Computed values

At the DFT-PBEsol level, ilmenite NaSbO₃ shows a c33 of 88.36 GPa, a c44 of 21.10 GPa, a Voigt-Reuss-Hill Poisson ratio ν_VRH of 0.294, a polycrystalline longitudinal sound velocity of 5.133 km/s, a transverse acoustic velocity vT in polycrystalline form of 2.774 km/s and a Debye temperature derived from elastic moduli of 390.3 K. According to DFT-PBEsol, Zr₂TaC₃ [I4/mmm, No. 139] has a c33 of 595.4 GPa, a c44 of 179.2 GPa, a Voigt-Reuss-Hill Poisson ratio ν_VRH of 0.202, a polycrystalline longitudinal sound velocity of 7.648 km/s, a transverse acoustic velocity vT in polycrystalline form of 4.674 km/s and a Debye temperature derived from elastic moduli of 669.8 K. At the DFT-PBEsol level, InAl2N3 [P-3m1] shows a c33 of 530.4 GPa, a c44 of 137.8 GPa, a Voigt-Reuss-Hill Poisson ratio ν_VRH of 0.225, a polycrystalline longitudinal sound velocity of 8.497 km/s, a transverse acoustic velocity vT in polycrystalline form of 5.062 km/s and a Debye temperature derived from elastic moduli of 782.3 K. According to DFT-PBEsol, lonsdaleite (C) has a c33 of 1338 GPa, a c44 of 462.5 GPa, a Voigt-Reuss-Hill Poisson ratio ν_VRH of 0.076, an empirical-model Hv of 80.56 GPa, a polycrystalline longitudinal sound velocity of 18.13 km/s and a transverse acoustic velocity vT in polycrystalline form of 12.29 km/s. When C (diamond, Fd-3m) is measured, the Poisson's ratio is 0.069, the longitudinal speed of sound is 18299 m/s, or 18.299 km/s and the transverse speed of sound is 12.8 km/s. When C (phase not stated) is measured, the Vickers hardness is 8000 kgf/mm². At the DFT-PBEsol level, Ga₃P₂N [I4̄m2, No. 119] shows a c33 of 151.7 GPa, a c44 of 75.20 GPa, a Voigt-Reuss-Hill Poisson ratio ν_VRH of 0.258, an empirical-model Hv of 9.175 GPa, a polycrystalline longitudinal sound velocity of 6.306 km/s and a transverse acoustic velocity vT in polycrystalline form of 3.600 km/s. At the DFT-r2SCAN level, TaTiAl₂ [P4/mmm, No. 123] (1 + 1 superlattice) shows a c33 of 219.0 GPa, a c44 of 127.1 GPa, an isotropically averaged Drude plasma energy of 5.252 eV, an intraband plasma energy for polarisation parallel to the basal plane of 5.290 eV, a c-axis unscreened plasma energy of 5.175 eV and a direction-averaged ρλ of 10.40 10⁻¹⁶ Ω m². According to DFT-PBEsol, Ni₃Hf₂S₂ [R3̄m, No. 166] has a c33 of 288.4 GPa, a c44 of 53.85 GPa, a Voigt-Reuss-Hill Poisson ratio ν_VRH of 0.334, a polycrystalline longitudinal sound velocity of 4.864 km/s, a transverse acoustic velocity vT in polycrystalline form of 2.429 km/s and a Debye temperature derived from elastic moduli of 334.9 K. At the DFT-PBEsol level, Ga₂PAs [P4̄m2, No. 115] shows a c33 of 122.2 GPa, a c44 of 60.77 GPa, a Voigt-Reuss-Hill Poisson ratio ν_VRH of 0.242, an empirical-model Hv of 7.256 GPa, a polycrystalline longitudinal sound velocity of 5.437 km/s and a transverse acoustic velocity vT in polycrystalline form of 3.173 km/s. At the DFT-PBEsol level, NaYSe₂ [R3̄m, No. 166] (-2.4% biaxial strain in the (0001) plane) shows a c33 of 66.51 GPa, a c44 of 25.00 GPa, a strain energy per atom of 9.495 meV atom⁻¹, an avg. in-plane stress (+ = tension) of -2.550 GPa, a Voigt-Reuss-Hill Poisson ratio ν_VRH of 0.252 and a polycrystalline longitudinal sound velocity of 4.278 km/s. At the DFT-PBEsol level, ScAgO₂ [P6₃/mmc, No. 194] shows a c33 of 355.3 GPa, a c44 of 12.90 GPa and a Voigt-Reuss-Hill Poisson ratio ν_VRH of 0.367. At the DFT (LDA) level, ScYAlN3 [P3m1] shows a c33 of 451.6 GPa, a c44 of 134.7 GPa, a Voigt-Reuss-Hill Poisson ratio ν_VRH of 0.246, a polycrystalline longitudinal sound velocity of 8.752 km/s, a transverse acoustic velocity vT in polycrystalline form of 5.078 km/s and a Debye temperature derived from elastic moduli of 756.1 K. According to DFT-PBEsol, chalcopyrite CdSiAs₂ has a c33 of 86.60 GPa, a c44 of 43.84 GPa, a Voigt-Reuss-Hill Poisson ratio ν_VRH of 0.293, a polycrystalline longitudinal sound velocity of 4.662 km/s, a transverse acoustic velocity vT in polycrystalline form of 2.523 km/s and a Debye temperature derived from elastic moduli of 291.4 K. At the DFT-r2SCAN level, Ta₂NbC₃ [I4/mmm, No. 139] shows a c33 of 734.9 GPa, a c44 of 192.0 GPa, an isotropically averaged Drude plasma energy of 7.099 eV, an intraband plasma energy for polarisation parallel to the basal plane of 8.133 eV, a c-axis unscreened plasma energy of 4.347 eV and a direction-averaged ρλ of 8.851 10⁻¹⁶ Ω m². At the DFT-PBEsol level, Pd₂GeSi [P4/mmm, No. 123] shows a c33 of 124.2 GPa, a c44 of 1.66 GPa, an isotropically averaged Drude plasma energy of 6.830 eV, an intraband plasma energy for polarisation parallel to the basal plane of 6.718 eV, a c-axis unscreened plasma energy of 7.050 eV and a direction-averaged ρλ of 8.278 10⁻¹⁶ Ω m². According to DFT-PBEsol, rutile IrO₂ has a c33 of 666.9 GPa, a c44 of 110.5 GPa and a Voigt-Reuss-Hill Poisson ratio ν_VRH of 0.347. According to DFT-r2SCAN, NbC [P6₃/mmc, No. 194] (on the lattice of NbN) has a c33 of 653.9 GPa, a c44 of 66.71 GPa, an isotropically averaged Drude plasma energy of 5.750 eV, an intraband plasma energy for polarisation parallel to the basal plane of 5.094 eV, a c-axis unscreened plasma energy of 6.877 eV and a direction-averaged ρλ of 7.705 10⁻¹⁶ Ω m². According to DFT-PBEsol, SrAu₂Si₂ [I4/mmm, No. 139] has a c33 of 166.6 GPa, a c44 of 56.99 GPa, a Voigt-Reuss-Hill Poisson ratio ν_VRH of 0.301, a polycrystalline longitudinal sound velocity of 4.161 km/s, a transverse acoustic velocity vT in polycrystalline form of 2.221 km/s and a Debye temperature derived from elastic moduli of 274.9 K. According to DFT-PBEsol, GaAlN₂ [P4/mmm, No. 123] has a c33 of 398.0 GPa, a c44 of 253.1 GPa, a Voigt-Reuss-Hill Poisson ratio ν_VRH of 0.204, a polycrystalline longitudinal sound velocity of 9.201 km/s, a transverse acoustic velocity vT in polycrystalline form of 5.608 km/s and a Debye temperature derived from elastic moduli of 890.3 K. According to DFT-PBEsol, Co₂HfSi₂ [I4/mmm, No. 139] has a c33 of 356.8 GPa, a c44 of 120.6 GPa, a Voigt-Reuss-Hill Poisson ratio ν_VRH of 0.266, a polycrystalline longitudinal sound velocity of 6.310 km/s, a transverse acoustic velocity vT in polycrystalline form of 3.561 km/s and a Debye temperature derived from elastic moduli of 502.0 K. At the DFT-PBEsol level, TiMo₂CN₂ [P6̄m2, No. 187] shows a c33 of 834.6 GPa, a c44 of 232.6 GPa, an isotropically averaged Drude plasma energy of 2.830 eV, an intraband plasma energy for polarisation parallel to the basal plane of 3.312 eV, a c-axis unscreened plasma energy of 1.448 eV and a direction-averaged ρλ of 18.37 10⁻¹⁶ Ω m². According to DFT-PBEsol, CaPd₂Si₂ [I4/mmm, No. 139] has a c33 of 189.9 GPa, a c44 of 54.64 GPa, a Voigt-Reuss-Hill Poisson ratio ν_VRH of 0.335, a polycrystalline longitudinal sound velocity of 5.359 km/s, a transverse acoustic velocity vT in polycrystalline form of 2.671 km/s and a Debye temperature derived from elastic moduli of 346.6 K. According to DFT-PBEsol, rhombohedral Al₄C₃ (+0.5% biaxial strain in the (0001) plane) has a c33 of 366.1 GPa, a c44 of 105.2 GPa, a strain energy per atom of 0.694 meV atom⁻¹, an avg. in-plane stress (+ = tension) of 2.124 GPa, a Voigt-Reuss-Hill Poisson ratio ν_VRH of 0.215 and a polycrystalline longitudinal sound velocity of 10.25 km/s. According to DFT-PBEsol, Sc₂YN₃ [I4/mmm, No. 139] has a c33 of 392.3 GPa, a c44 of 146.2 GPa, a Voigt-Reuss-Hill Poisson ratio ν_VRH of 0.196, a polycrystalline longitudinal sound velocity of 8.819 km/s, a transverse acoustic velocity vT in polycrystalline form of 5.423 km/s and a Debye temperature derived from elastic moduli of 771.5 K. At the DFT-PBEsol level, CaPd₂Ge₂ [I4/mmm, No. 139] shows a c33 of 152.7 GPa, a c44 of 34.44 GPa, a Voigt-Reuss-Hill Poisson ratio ν_VRH of 0.363, a polycrystalline longitudinal sound velocity of 4.390 km/s, a transverse acoustic velocity vT in polycrystalline form of 2.033 km/s and a Debye temperature derived from elastic moduli of 258.3 K. As measured, it has a Debye temperature of 259 K (ThCr2Si2-type tetragonal, single crystal, calorimetric, low-temperature heat capacity).